First-principles data

When trigonal K$_3$CuCr$_2$O$_8$ [P-3m1] (on the lattice of K3NaCr2O8) is calculated with PBE+U, the calculated E$_g$^dir is 2.034 eV.
When rhombohedral Sc$_2$InGaO$_6$ [R3] is calculated with DFT (PBEsol), the calculated E$_g$^dir is 3.378 eV.
When orthorhombic Ba$_2$CaTi$_3$O$_9$ [Cmmm] (+2.4% shear strain between [001] and [100]) is calculated with AM05, the calculated E$_g$^dir is 1.868 eV.
When monoclinic ScLuTa$_2$O$_8$ [P2] is calculated with SCAN (remark: doubtful: the cell isn't fully relaxed), the calculated E$_g$^dir is 4.666 eV.
We ran HSE06@PBE on CdS [P63/mmc] (+1% uniaxial strain along [11-20]) and found that its calculated E$_g$^dir is 1.617 eV. Measurements on unstrained CdS (wurtzite, P63mc) find a band gap of 2.42 eV (at Γ).
We ran HSE06@PBE on monoclinic Ga$_3$AlN$_4$ [Pm] (-0.75% biaxial strain in the (001) plane) and found that its calculated E$_g$^dir is 3.542 eV. When Ga3AlN4 (alloy, P63mc) is measured, the band gap is 3.95 eV (film, 106 nm, 300 K, spectroscopic ellipsometry).
We ran DFT (PBEsol) on tetragonal Li$_2$PbTiO$_4$ [I-4m2] (at 6 GPa) (remark: doubtful: the gap is so narrow that the bands may be crossed or inverted) and found that its calculated E$_g$^dir is 1.254 eV.
We ran DFT (PBEsol) on tetragonal Ge$_2$ZrHfO$_6$ [P4/mmm] and found that its calculated E$_g$^dir is 1.356 eV.
When Rb4HfPtBr12 [P-3m1] is calculated with DFT (PBE), the calculated E$_g$^dir is 1.441 eV.
We ran DFT-LDA on a freestanding sheet of tin(II) sulfide and found that its calculated E$_g$^dir is 1.415 eV.
We ran vdW-DF-cx on hexagonal AlBN$_2$ [P-6m2] and found that its calculated E$_g$^dir is 2.128 eV.
When tetragonal lithium orthothiophosphate [I-42m] is calculated with r2SCAN meta-GGA, the calculated E$_g$^dir is 3.309 eV.